DFT results

According to PBE+D3(BJ)-ATM, rutile GeO2 (P42/mnm, no. 136) (ε_biax = +1% in the (001) plane, all other strains zero) (remark: without LO-TO splitting) has a top zone-centre optical mode of 781 1/cm. Experimentally, unstrained GeO2 (rutile-type, P42/mnm) has a highest zone-centre phonon of 873 cm⁻¹ (300 K, micro-Raman spectroscopy).
According to SevenNet-0 (machine-learned potential), Y3Ir2Ga2Sb2 (C2/m) (remark: without LO-TO splitting) has a top zone-centre optical mode of 207 1/cm.
According to DFT (r2SCAN), NiCu2Al (F-43m) (at 6 GPa) (remark: without LO-TO splitting) has a top zone-centre optical mode of 338 1/cm.
At the EAM (force field) level, FePtPdNi (Pmm2, no. 25) (remark: without LO-TO splitting) shows a top zone-centre optical mode of 246 1/cm.
According to SevenNet-l3i5 (machine-learned potential), LaScAl2O6 (P4/mmm, no. 123) (remark: without LO-TO splitting) has a top zone-centre optical mode of 882 1/cm.
According to PET-OMat-S (machine-learned potential), ordered Cd0.875Zn0.125Se (P3m1, no. 156) (remark: without LO-TO splitting) has a top zone-centre optical mode of 206 1/cm.
At the DFT (PBEsol) level, CsCl-type CdY (remark: without LO-TO splitting) shows a top zone-centre optical mode of 130 1/cm.
According to DFT (r2SCAN), ordered Sn0.3Si0.7 (R3m, no. 160) ((0001) in-plane biaxial strain of -0.8%) (remark: without LO-TO splitting) has a top zone-centre optical mode of 488 1/cm.
At the MACE-MPA-0 (machine-learned potential) level, ZrSiS (P4/nmm) (-1% biaxial strain in the (001) plane) (remark: without LO-TO splitting) shows a top zone-centre optical mode of 339 1/cm. When unstrained ZrSiS (tetragonal PbFCl-type, P4/nmm) is measured, the highest zone-centre phonon is 347 cm⁻¹ (single crystal, 300 K, Raman spectroscopy).
According to PW91, an atomically thin sheet of CoCl2 (uniaxial Δa/a_0 = -0.75%, with a the shortest lattice vector) (remark: without LO-TO splitting) has a top zone-centre optical mode of 254 1/cm.
At the PET-OMat-S (machine-learned potential) level, Ca2SbNbTe6 (P-3m1, no. 164) (remark: without LO-TO splitting) shows a top zone-centre optical mode of 168 1/cm.
According to DFT (LDA), Ga2TeSe (R3m) (-1.2% biaxial strain in the (0001) plane) (remark: without LO-TO splitting) has a top zone-centre optical mode of 300 1/cm.
At the PET-OMAD-S (machine-learned potential) level, NbW3Si4 (Pmm2, no. 25) (remark: without LO-TO splitting) shows a top zone-centre optical mode of 440 1/cm.
At the PET-MAD-S 1.6 (machine-learned potential) level, an atomically thin sheet of Bi2Se3 (remark: without LO-TO splitting) shows a top zone-centre optical mode of 183 1/cm.
At the DFT (PBEsol) level, cubic Rb2S (remark: without LO-TO splitting) shows a top zone-centre optical mode of 146 1/cm.
According to DFT (PBE), MgHgZn2Te4 (P-4m2) (-0.75% uniaxial strain along [100]) (remark: without LO-TO splitting) has a top zone-centre optical mode of 271 1/cm.
According to MACE-MPA-0 (machine-learned potential), Te2SiO6 (P21/c, no. 14) (remark: without LO-TO splitting) has a top zone-centre optical mode of 739 1/cm.
At the MACE-MPA-0 (machine-learned potential) level, ordered Ta0.5Nb0.5Ru (Pmmm, no. 47) (remark: without LO-TO splitting) shows a top zone-centre optical mode of 209 1/cm.
At the PET-OMat-S (machine-learned potential) level, KGdMo2O6 (P4/mmm) (remark: without LO-TO splitting) shows a top zone-centre optical mode of 695 1/cm.
According to DFT (r2SCAN), LaRu2Si2 (I4/mmm) (remark: without LO-TO splitting) has a top zone-centre optical mode of 397 1/cm.
At the PET-OMAD-S (machine-learned potential) level, Pb2CuH6 (I4/mmm, no. 139) (remark: doubtful: it relaxed to a cell whose proportions differ from the given one's by over 8%; without LO-TO splitting) shows a top zone-centre optical mode of 1435 1/cm.
At the SevenNet-0 (machine-learned potential) level, KNaP2O6 (R3) (remark: without LO-TO splitting) shows a top zone-centre optical mode of 853 1/cm.
According to DFT (PBE), cubic CaTiO3 (Pm-3m) (at 6 GPa) (remark: without LO-TO splitting) has a top zone-centre optical mode of 592 1/cm.
At the DFT (r2SCAN) level, ZnHgSTe (Pmm2) (remark: without LO-TO splitting) shows a top zone-centre optical mode of 239 1/cm.